Calculated properties

At the r2SCAN+rVV10 level, Ba6Pt2HI3 [C2/m, No. 12] shows an unscreened plasma frequency of 2.38 eV, a root mean square (RMS) electron velocity on the Fermi surface of 3.40 ×10⁵ m/s, a λ × ρ_0 of 31.0 ×10⁻¹⁶ Ω m², a smallest intraband plasma frequency of 1.64 eV, a Drude plasma energy (maximum over directions) of 2.69 eV and a resistivity × MFP along the best axis of 24.2 ×10⁻¹⁶ Ω m². According to r2SCAN meta-GGA, BaPtZn [P6_3/mmc, No. 194] has an electronic density of states N(E_F) with SO coupling of 0.39 per eV per atom. According to r2SCAN+rVV10, GeVSe3 [P21/m] has a number of 4s electrons per germanium atom in filled states of 1.6, a germanium 4s band centre (filled states only, Fermi level at zero) of -7.91 eV, a number of 4p electrons per germanium atom in filled states of 2.1, a number of 3d electrons per vanadium atom in filled states of 3.7, a vanadium 3d band centre (filled states only, Fermi level at zero) of -1.68 eV and a number of 4p electrons per selenium atom in filled states of 4.4. According to r2SCAN+U, K3CdNi2F9 [P-3m1, No. 164] has an average net Bader charge per K atom of 0.90 e, an average net Bader charge per Cd atom of 1.50 e, an average net Bader charge per Ni atom of 1.49 e and an average net Bader charge per F atom of -0.80 e. At the r2SCAN+rVV10 level, NaMgScCl6 [P-31c, No. 163] shows an energy above the convex hull of 0.0 meV per atom, a cohesive energy E_c of 4.02 eV/atom and a volumetric mass density of 2.38 g cm⁻³. According to r2SCAN meta-GGA, ordered Hf0.5Ti0.5O2 [P1, No. 1] has a m_e* of 7.50 m₀. At the r2SCAN meta-GGA level, SrPd2As2 [P4/mmm, No. 123] shows a mean atoms-in-molecules (AIM) basin volume for Sr of 18.5 Å3, a mean atoms-in-molecules (AIM) basin volume for Pd of 19.8 Å3 and a mean atoms-in-molecules (AIM) basin volume for As of 21.5 Å3. At the r2SCAN meta-GGA level, SrAg2F4 [C2/m, No. 12] shows a V/N of 18.1 A^3/atom. At the r2SCAN meta-GGA level, Pd2CuGa [P4/mmm] shows a distance between the nearest palladium and copper atoms of 2.64 angstrom and a distance between the nearest palladium and gallium atoms of 2.64 angstrom. At the r2SCAN meta-GGA level, La2YCu2Al7 [R-3m, No. 166] shows a worst-axis resistivity scaling figure of merit ρ_0 × λ of 28.7 ×10⁻¹⁶ Ω m². At the r2SCAN meta-GGA level, V2NiPt9 [P4/mmm, No. 123] shows a local magnetic moment on Ni of 1.02 μB. According to r2SCAN+rVV10, (C6H6O2)(C10H2N4) [P-1, No. 2] has a V/N of 10.7 A^3/atom. As measured, it has a volume of 11.19 Å³/atom (100 K, diffraction). At the r2SCAN+rVV10 level, BiCmI6 [C2] shows a distance between the nearest bismuth and iodine atoms of 3.08 angstrom and a nearest-neighbour distance d(Cm–I) of 3.08 angstrom. According to r2SCAN meta-GGA, CaMgPd2In4 [Amm2, No. 38] has a V/N of 21.7 A^3/atom. According to r2SCAN meta-GGA, CaCoRuSi2 [I-4m2, No. 119] has a CIE 1976 lightness of 73, an a* coordinate in CIELAB color space of 0.00, a CIE b* of 8 and a C* value in CIELAB color space of 8. At the HSE06 hybrid DFT level, CsPaSe2 [P21/m] shows a calculated direct band gap of 0.78 eV. At the r2SCAN meta-GGA level, D0a Cu3Al shows a C11 of 282 GPa, a C12 of 80.4 GPa, a C13 of 97.7 GPa, a C22 of 221 GPa, a C23 of 150 GPa and a C33 of 211 GPa. At the r2SCAN meta-GGA level, Y8Se3S4 [C2/m, No. 12] shows an Y 4d projected DOS at the Fermi level (states/eV per Y atom) of 0.66, a Se 4p projected DOS at the Fermi level (states/eV per Se atom) of 0.065 and a S 3p projected DOS at the Fermi level (states/eV per S atom) of 0.056. According to r2SCAN meta-GGA, Pt4CuZnAl2 [R-3m, No. 166] has a σ_abs/V for a small spherical nanoparticle in water at λ = 400–700 nm of 26 μm²/μm³ and a σ_abs/V for a small spherical nanoparticle in water at λ = 700–1350 nm of 4.7 μm²/μm³. At the r2SCAN meta-GGA level, LuThPt2 [Amm2] shows a reflectivity at 450 nm of 43 %, a reflectivity at 550 nm of 39 %, a reflectivity at 633 nm of 47 % and a reflectivity at 650 nm of 50 %. At the r2SCAN meta-GGA level, Ca2MgCu3As4 [P-4m2, No. 115] shows a magnitude of the Mg quadrupole coupling constant of 0.968 MHz and a highest zero-field quadrupole resonance frequency of the Mg nuclei of 0.290 MHz. According to r2SCAN meta-GGA, RbLaMo2O8 [P4/nnc, No. 126] has a C11 of 69.5 GPa, a C12 of 18.3 GPa, a C13 of 36.7 GPa, a C33 of 90.0 GPa, a C44 of 36.4 GPa and a C66 of 23.3 GPa. According to r2SCAN meta-GGA, Cr2Pd3Pt3 [Pmmm, No. 47] has a modulus of elasticity in shear of 73.2 GPa, a modulus of elasticity of 196 GPa, a Poisson's ratio (μ) of 0.34, a volumetric mass density of 14.1 g cm⁻³, a bulk modulus B of 198 GPa and a universal elastic anisotropy index of 0.55. According to r2SCAN+rVV10, Tl2ZnSnS4 [I-42m] has a mean atoms-in-molecules (AIM) basin volume for Tl of 26.1 Å3, a mean atoms-in-molecules (AIM) basin volume for Zn of 13.3 Å3, a mean atoms-in-molecules (AIM) basin volume for Sn of 17.5 Å3 and a mean atoms-in-molecules (AIM) basin volume for S of 27.8 Å3. According to r2SCAN+rVV10, Mg5BiSb2 [Immm] has a real part of the dielectric function at 633 nm of 6.6 and an imaginary permittivity ε″ at 633 nm of 16. At the r2SCAN+rVV10 shifted to the HSE06 gap level, C18H12O6Si [P-1, No. 2] shows an E_onset (direct absorption, α = 1/μm) of 4.01 eV, a calculated energy difference ΔE (absorption onset minus band gap) of 0.02 eV, an E_onset (direct absorption, α = 10/μm) of 4.17 eV, an α_dir(589 nm) of 0.00 per μm and a η_max of an ideal 0.5 μm thick solar cell (direct transitions only) of 0.0 %. At the r2SCAN meta-GGA level, Ti2TaMo [F-43m, No. 216] shows an unscreened plasma frequency of 6.16 eV, a root mean square (RMS) electron velocity on the Fermi surface of 4.99 ×10⁵ m/s, a λ × ρ_0 of 6.78 ×10⁻¹⁶ Ω m² and a transport spin polarisation of 32 %. According to r2SCAN meta-GGA, Sc5Zn2Sb [I4/mcm, No. 140] has a mean atoms-in-molecules (AIM) basin volume for Sc of 14.0 Å3, a mean atoms-in-molecules (AIM) basin volume for Zn of 28.6 Å3 and a mean atoms-in-molecules (AIM) basin volume for Sb of 39.4 Å3. According to r2SCAN+U, BaCr3(BO3)4 [R32, No. 155] has a Ba 5d projected DOS at the Fermi level (states/eV per Ba atom) of 0.067, a Cr 3d projected DOS at the Fermi level (states/eV per Cr atom) of 1.23, a B 2p projected DOS at the Fermi level (states/eV per B atom) of 0.018 and an O 2p projected DOS at the Fermi level (states/eV per O atom) of 0.33. According to r2SCAN+rVV10 shifted to the HSE06 gap, AgRhCl4 [C2/m, No. 12] has a static refractive index n(0) of 2.23, an ion-clamped dielectric constant of 4.99, a RI at 589 nm of 2.45, a birefringence Δn at long wavelengths of 0.065, a birefringence at a wavelength of 589 nm of 0.257 and an E_onset (direct absorption, α = 1/μm) of 2.30 eV. At the r2SCAN meta-GGA level, Fe3PtAl4 [P4/mmm, No. 123] shows a distance between the nearest iron and aluminum atoms of 2.51 angstrom and a distance between the nearest platinum and aluminum atoms of 2.60 angstrom. According to r2SCAN meta-GGA, ScNb2B4 [Immm, No. 71] has an interband ε_2 at 0.5 eV of 36, an interband ε_2 at 0.75 eV of 21, an interband ε_2 at 1 eV of 18, an interband ε_2 at 1.25 eV of 19, an interband ε_2 at 1.5 eV of 19 and an interband ε_2 at 2 eV of 18.